compound; symmetry; case; functional; remark; result; measured
CsCl-type RuSi; Pm-3m; Pt dopant on a Ru site, 1 in every 16 substituted; hybrid DFT (HSE06); doubtful; DOS within ~0.4 eV of E_F 0.176 states/eV per atom; -
cubic CrRb3H6; Fm-3m; neutral vacant Cr site, 40 atoms per supercell, pure elements as reference; DFT (PBEsol); -; formation enthalpy 2.3 eV; -
trigonal Ru2CaO6; P-31m; -; DFT (PBEsol); -; B_0 104 GPa; -
hexagonal InZnTi4O2; P-6m2; -; DFT (r2SCAN); -; DOS within ~0.4 eV of E_F 0.662 states/eV per atom; -
spinel VMg2O4; -; -; SevenNet-l3i5 (machine-learned potential); -; B_0 152 GPa; -
monoclinic InCl3; C2/m; -; BEEF-vdW; -; mean atomic volume 29 Å³/atom; -
Cs2NaTiF6; Fm-3m; -; DFT (LDA); -; "DOS within ~0.2 eV of E_F 0.819 states/eV per atom; spin polarisation near the Fermi level 100 %; max. atomic spin moment m_s 0.880 Bohr magnetons"; -
tetragonal Bi2Cu2O2SSe; P4mm; nanosheet, 1-layer-thick film; r2SCAN+D3(BJ); -; calculated bandgap 0.0 eV; bulk BiCuOS0.5Se0.5 (alloy, P4/nmm): band gap = 0.89 eV (infrared diffuse reflectance)
monoclinic Si7Ge4Sn3; Cm; neutral vacant Si site (site 3 of 7), 42 atoms per supercell, pure elements as reference; DFT (r2SCAN); doubtful; formation enthalpy 1.7 eV; -
rhombohedral Ni3PtCo; R3m; -; DFT (PBEsol); -; "C13 132.8 GPa; C33 416.4 GPa; C44 88.63 GPa; max. atomic spin moment m_s 1.794 Bohr magnetons; ν_H 0.299; longitudinal sound velocity v_l (polycrystalline) 5.605 km s⁻¹"; -
tetragonal Rh2LaSbAs(100); P4/nmm; 6.6 Å thick film; DFT (PBEsol); -; work function φ 4.0 eV; -
orthorhombic CuPt3Ca2As4; C222; Pb dopant on an As site (site 2 of 3), 1 in every 12 substituted; PET-OMAD-S (machine-learned potential); -; substitutional energy 0.9 eV; -
trigonal Ga2InP2As; P3m1; neutral vacant Ga site (site 3 of 4), 36 atoms per supercell, pure elements as reference; DFT (r2SCAN); doubtful; formation enthalpy 3.9 eV; -
tetragonal WCaO4(100); I41/amd; 3.7 Å thick film; HISS; -; calculated direct band gap 6.945 eV; -
hexagonal AlMn4C2As; P-6m2; Zn dopant on an As site, 1 in every 4 substituted; hybrid DFT (HSE06); -; "DOS within ~0.4 eV of E_F 0.315 states/eV per atom; spin polarisation near the Fermi level 4.15 %; max. atomic spin moment m_s 3.478 Bohr magnetons"; -
tetragonal In4SbTe3; I4/mmm; Se dopant on a Te site (site 2 of 2), 1 in every 12 substituted; DFT (PBEsol); -; DOS within ~0.4 eV of E_F 0.342 states/eV per atom; -
triclinic Cu2AgAlNi12; P-1; -; DFT (PBEsol); doubtful: it relaxed to a cell whose proportions differ from the given one's by over 8%; formation energy from the elements 0.0 eV atom⁻¹; -
L12 Ni3Mn; Pm-3m; -; DFT (LDA); -; calculated bandgap 0.0 eV; band gap = 0 eV (ordered fcc, metallic, no gap)
MnCo2Al; Fm-3m; (110) surface, 9.9 Å film; SevenNet-l3i5 (machine-learned potential); -; surface energy σ 2.0 J m-2; -
CaCuO2; P4/mmm; Ru substituting for Cu, 1 in 8; DFT (r2SCAN); doubtful: the cells may be in different spin or electronic states, so their differences needn't come from the stated change; substitutional energy 0.2 eV; -
SnBeSb2; -; slab cut parallel to the (110) plane, approximately 11 Å thick, indexed in the ordered unit cell, with As on the outermost Sb sites; hybrid DFT (HSE06); -; E_vac − E_CBM 4.5 eV; -
chalcopyrite SnZnN2; -; Se dopant on a N site, 1 in every 16 substituted; DFT (r2SCAN); -; substitutional energy 1.2 eV; -
monoclinic AgRbO2(100); C2/c; 6.5 Å thick film; HISS; -; calculated direct band gap 4.118 eV; -
orthorhombic InZn2Mg5; Fmmm; Au dopant on an In site, 1 in every 4 substituted; hybrid DFT (HSE06); -; substitutional energy -1.2 eV; -
hexagonal VZr3C2; P63/mmc; neutral interstitial Zr, 36-atom supercell; DFT (r2SCAN); not the ground state; "DOS within ~0.4 eV of E_F 0.511 states/eV per atom; spin polarisation near the Fermi level 4.48 %; M_tot per cell 8.632 Bohr magnetons; max. atomic spin moment m_s 1.781 Bohr magnetons"; -
BaNiF6; -; (11-20) film, about 11 Å thick, with Br for the outermost F; hybrid DFT (HSE06); doubtful: the run may have ended in a false, metastable or unconverged electronic or spin state; "DOS within ~0.2 eV of E_F 0.287 states/eV per atom; spin polarisation near the Fermi level -24.12 %; max. atomic spin moment m_s 1.858 Bohr magnetons"; -
TiRh; Cmcm; -; hybrid DFT (HSE06); -; DOS within ~0.2 eV of E_F 0.331 states/eV per atom; -
orthorhombic Mn2B; Fddd; -; DFT (PBEsol); -; mean atomic volume 9 Å³/atom; Mn2B (I4/mcm): volume = 9.29 Å³/atom (diffraction)
tetragonal Zr5Te4; I4/m; Lu dopant on a Zr site (7-fold site), 1 in every 15 substituted; PET-MAD-S 1.6 (machine-learned potential); -; substitutional energy -0.2 eV; -
tetragonal PtRh2Ru(100); I4/mmm; 9.5 Å thick film; HISS+SOC; -; calculated bandgap 0.0 eV; -
HfW2; P63/mmc; Re substituting for W (6-fold site), 1 in 24; DFT (PBEsol); -; DOS within ~0.4 eV of E_F 0.512 states/eV per atom; -
cubic AlPtLi2(110); F-43m; 8.5 Å thick film; hybrid DFT (HSE06); -; calculated bandgap 0.0 eV; -